Calculated properties

At the GGA-PBE level, AlB2-type VB2 shows a unit cell dimension a of 2.995 Å and a c-axis length of 3.027 Å. When it is measured, a = 2.998, c = 3.055 Å (C32 (AlB2 type)).
At the r²SCAN0 level, helvine (Be3Mn4Si3O12S) (remark: in its own antiferromagnetic order) shows a total magnetic moment per atom of 0.00 Bohr magnetons per atom.
According to G0W0 from HSE06, VOCl (space group Pmmn, orthorhombic) (on the r2SCAN+U+rVV10 structure) has a computed lowest direct bandgap of 3.65 eV. In experiments on it, the band gap is 2.0 eV (bulk).
According to HSE06+D3, galaxite (MnAl2O4) (remark: D3 may have made this false) has a bulk modulus B_0 of 211 GPa. As measured, MnAl2O4 (Fd-3m) has a bulk modulus of 200 GPa (single crystal, Brillouin scattering).
According to vdW-DF-cx, CrC6O6 (space group Pnma) has a computed lowest direct bandgap of 3.67 eV.
At the LAK level, A15 Mo3Ga shows a ΔH_f of -0.18 eV atom⁻¹. When Mo3Ga (Pm-3n) is measured, the formation enthalpy is -66.4 kJ/mol (powder, high-temperature direct synthesis calorimetry).
According to BLYP, xenotime YPO4 (space group I41/amd) has a unit cell dimension a of 7.026 Å and a c-axis length of 6.110 Å. In the lab, it shows a = 6.885, c = 5.982 Å.
According to r²SCAN+D3, orthorhombic ZnGeN2 (space group Pna21) has a mean atomic volume of 11.2 Å³/atom. When ZnGeN2 (Pna21) is measured, the volume is 11.40 Å³/atom (diffraction).
At the r²SCAN+D4 level, ZnAl2O4 spinel (space group Fd-3m) shows a shear modulus of a randomly oriented polycrystal of 111 GPa, a polycrystalline elastic modulus E of 283 GPa, an orientation-averaged Poisson's ratio of 0.281, a C11 of 310 GPa, a C12 of 170 GPa and a C13 of 170 GPa. When it is measured, the shear modulus is 95.1 GPa (gahnite, Voigt-Reuss-Hill average, Brillouin scattering), the Young's modulus is 242 GPa (spinel, ceramic, fully dense), the C11 is 295 GPa (spinel, single crystal, 298 K, Brillouin scattering) and the C12 is 163 GPa (spinel, single crystal, 298 K, Brillouin scattering).
According to vdW-DF2, Cu2ZnSnSe4 (space group I-42m) (remark: without LO-TO splitting) has a maximum zone-center phonon frequency (no LO-TO splitting) of 191 cm-1. In the lab, Cu2ZnSnSe4 (I-4) shows a highest zone-centre phonon of 236 cm⁻¹ (powder, Raman).
According to revTPSS, Magnéli phase Ti4O7 has a mean atomic volume of 10.6 Å³/atom. Experimentally, it has a volume of 10.57 Å³/atom (diffraction).
According to revPBE+D3, V4O7 (space group P-1) has a mean atomic volume of 10.0 Å³/atom. In experiments on it, the volume is 9.82 Å³/atom (diffraction).
According to rev-vdW-DF2, Eu2ZnGe2OS6 (space group P-421m) has a mean atomic volume of 22.2 Å³/atom.
According to GGA-PBE, L12 LaPd3 (space group Pm-3m) has a unit cell dimension a of 4.231 Å. In the lab, it shows a = 4.226 Å (295 K).
According to GGA-PBEsol, rock-salt CaSe (space group Fm-3m) has a static dielectric constant ε_0 of 12.0. In experiments on it, the static permittivity is 7.8.
According to r2SCAN meta-GGA, the sodium vanadium oxide NaV2O4 (space group C2/c, monoclinic) has a ΔH_f of -2.52 eV atom⁻¹.